| crystal | space group | system | functional | remark | magnetic moment [μB per atom] | observed |
|---|---|---|---|---|---|---|
| CrO | P-62m | - | DFT (PBEsol) | not the ground state | 1.07 | - |
| Ta₃Co₂Mo₄ | P-3m1 | - | DFT (PBEsol) | - | 0.35 | - |
| FeB | Cmcm | ε_[010] = +0.5%, uniaxial | TPSS | - | 0.73 | unstrained FeB (Pnma): saturation moment per atom = 0.549 μB (powder, magnetometry) |
| MnFe5Ni | R3m | - | DFT (PBEsol) | doubtful | 0.35 | - |
| ScFe₂CoC | P4/mmm | - | DFT (PBEsol) | doubtful: two programs disagree under PBEsol | 0.10 | - |
| L12 PtCo₃ | - | (110) in-plane biaxial strain of -0.8% | DFT (PBEsol) | - | 1.38 | - |
| MnSb₄Se₇ | C2/m | ↑↑↓ spin order | sX-LDA | - | 0.14 | - |
| MoMn2Al5 | I4/mmm | - | SCAN+rVV10 | - | 0.63 | - |
| Sr₂ScRuO₆ | P-1 | - | DFT (PBEsol) | - | 0.28 | - |
| Co₆InSb | P4/mmm | - | SCAN+rVV10 | - | 1.25 | - |
| Mo2V2STe7 | P3m1 | +1% uniaxial strain along [0001] | HSE06+D3(BJ) | - | 0.18 | - |
| FeCo₃Si₂ | C2/m | under 2.5 GPa | DFT (PBEsol) | - | 0.67 | - |